DFT results

At the revPBE level, Sr2MgWO6 (space group P4/mcc) (remark: doubtful) shows an electron effective mass of 1.41 m_e.
According to r2SCAN+rVV10, AlBNAs (space group P3m1, no. 156) has a density of states within about 0.2 eV of the Fermi energy of 0.108 states/eV per atom.
According to PBEsol, SrAl₂SnO₆ (space group R3, no. 146) (remark: doubtful: it includes the strain energy of another functional's geometry) has a heat of formation of -2.64 eV per atom.
At the PBEsol level, RuCo2PtAl4 (space group Cmmm) (-1% biaxial strain in the (001) plane) shows a density of states within about 0.2 eV of the Fermi energy of 0.334 states/eV per atom, a ΔE vs. the undeformed cell of 2.378 meV per atom and an avg. in-plane stress (+ = tension) of -3.177 GPa.
According to LAK, SiGeP₂O (space group P2₁, no. 4) ((010) in-plane biaxial strain of +1.5%) has a hole effective mass mh* harmonically averaged over directions of 0.913 m_e.
According to AM05, NiMo₃ (space group P2/m, no. 10) has a density of states within about 0.2 eV of the Fermi energy of 0.900 states/eV per atom and a mean Fermi speed of 3.479 10⁵ m/s.
At the LDA level, Sn₂PbSeTe₂ (space group P3m1, no. 156) shows a bulk modulus of 48 GPa.
According to PBE0, LiBr (space group F-43m) has a calculated direct gap Eg,dir of 6.981 eV. In the lab, LiBr (NaCl structure, Fm-3m) shows a band gap of 7.6 eV.
At the MACE-MPA-0 (machine-learned potential) level, HfSi2O6 (space group C222) shows a mean atomic volume of 17.1 Å^3/atom.
At the SevenNet-l3i5 (machine-learned potential) level, SnSi₃C₄ (space group Amm2, no. 38) (+0.8% uniaxial deformation along [100]) (remark: without LO-TO splitting) shows a highest-frequency Γ mode without LO–TO splitting of 804 1/cm.
According to PET-MAD-S 1.6 (machine-learned potential), Zr₂Si₃CGe₄ (space group R3m, no. 160) has a mean atomic volume of 18.3 Å^3/atom.
At the PBE+SOC level, orthorhombic Ag₃Sn ((010) in-plane biaxial strain of +2.4%) shows a calculated band-gap energy of 0.00 eV. When unstrained Ag3Sn (Pmmn) is measured, the band gap is 0 eV (a metal, no gap).
According to r2SCAN+rVV10, HfZrTi₂O₈ (space group Pmmm, no. 47) has a heat of formation of -3.51 eV per atom.
According to HSE06, WV2MoO10 (space group P-4) has a calculated band-gap energy of 2.65 eV.
At the PBEsol level, rocksalt zirconium(IV) carbide ((110) in-plane biaxial strain of +1.6%) shows a mean atomic volume of 13.0 Å^3/atom. As measured, unstrained ZrC (Fm-3m) has a volume of 12.98 Å³/atom (298 K, diffraction).
At the PBEsol level, Sc₂AlGaSiO₈ (space group Cm, no. 8) ((010) in-plane biaxial strain of -1%) shows an electron effective mass of 0.88 m_e.
At the PBE level, CuNiRh₄S₈ (space group F-43m, no. 216) shows a mean atomic volume of 16.8 Å^3/atom.
According to PET-OMat-S+D3(BJ) (machine-learned potential), Sc₃GaAl₂N₆ (space group Amm2, no. 38) ((100) in-plane biaxial strain of -1.2%) has a ΔE vs. the undeformed cell of 4.097 meV per atom and an avg. in-plane stress (+ = tension) of -4.802 GPa.
At the r2SCAN level, an atomically thin sheet of lead monoselenide (uniaxial strain εyy = +1%, y in-plane and ⊥ shortest lattice vector) shows a conduction band minimum below the vacuum level of 3.04 eV.
According to PBE, Li₂Ni₁₁CdBi₇ (space group Pm, no. 6) has a unit-cell edge length a of 9.849 Å, a unit cell dimension b of 4.087 Å, a length of lattice vector c of 10.24 Å and a conventional-cell β of 116.0 degrees.
According to PBEsol, InGaAl2O6 (space group R3) (-2.4% biaxial strain in the (0001) plane) has a (0001) out-of-plane strain of 1.721 %.
At the RPBE level, KTlI₂ (space group P-3m1, no. 164) shows a mean atomic volume of 50.9 Å^3/atom.
According to r2SCAN, CdMn3Se4 (space group P3m1) (+0.8% biaxial strain in the (0001) plane) has a largest local spin magnetic moment μ_spin of 4.495 Bohr magnetons.
At the PET-MAD-S 1.6 (machine-learned potential) level, MgCdTe₂ (space group P-4m2, no. 115) shows a mean atomic volume of 34.4 Å^3/atom.